DFT results

trigonal Mo4S5Se3 (#156), +2.4% biaxial (0001) strain at constant perpendicular cell length; GFN1-xTB (tight binding) (remark: doubtful: it relaxed to a cell whose proportions differ from the given one's by over 8%); energy relative to the unstrained cell 11.49 meV/atom; mean in-plane stress, positive in tension 3.899 GPa
TlGeI3 (Pm-3m); TPSS; formation energy -0.48 eV/atom
B2NP (P-4m2); PBE+D3(BJ); lowest optical phonon at the zone centre (negative if imaginary) 415.9 cm⁻¹
CrCTe (Pmn21), +2% biaxial strain in the (010) plane, other dimensions held; GGA-PBE; mean distance to the nearest neighbour 2.118 Å; shortest distance from C to its first shell of neighbours 2.081 Å; longest distance from C to its first shell of neighbours 2.190 Å
monoclinic W2Ti2S7Se (#8); GFN1-xTB (tight binding); volume 17.0 Å³/atom
WMoS4, sheet, +3% uniaxial strain in its plane, at right angles to a shortest lattice vector, other dimensions held; GGA-PBE; ionization potential 5.80 eV
TiNiGe2 (Pmn21); r²SCAN; lattice constant a 3.859 Å; lattice constant b 5.921 Å; lattice constant c 5.159 Å; density 7.094 g/cm³; mean distance to the nearest neighbour 2.439 Å; shortest distance from Ni to its first shell of neighbours 2.396 Å
TaReS2Se2 (P3m1); rev-vdW-DF2; formation energy -0.64 eV/atom
trigonal Al3PAsSb (#156), at p = 8 GPa; PBEsol+D3; lowest optical phonon at the zone centre (negative if imaginary) 33.91 cm⁻¹
trigonal Sr2GeVO6 (#164); BLYP; magnetic moment 0.10 μB/atom
monoclinic RuFeSe4 (#10); WC; bulk modulus 143 GPa
tetragonal HfZr2TiO8 (#121), -3% biaxial (110) strain at constant perpendicular cell length; r²SCAN (remark: without LO-TO splitting); highest zone-center phonon 781 cm-1
CaPbZr2O6 (Pmm2); LDA; formation energy -3.21 eV/atom
CdSiBi2 (I-42d); AM05; volume 33.8 Å³/atom
tetragonal Bi2O2Se (#139); GGA-PBE; volume 19.5 Å³/atom [measured: volume = 18.49 Å³/atom (diffraction)]
trigonal PtS2 (#164), uniaxial [1-100] strain of -0.8%; LDA; volume 16.3 Å³/atom [measured: unstrained PtS2 (P-3m1): volume = 18.26 Å³/atom (diffraction)]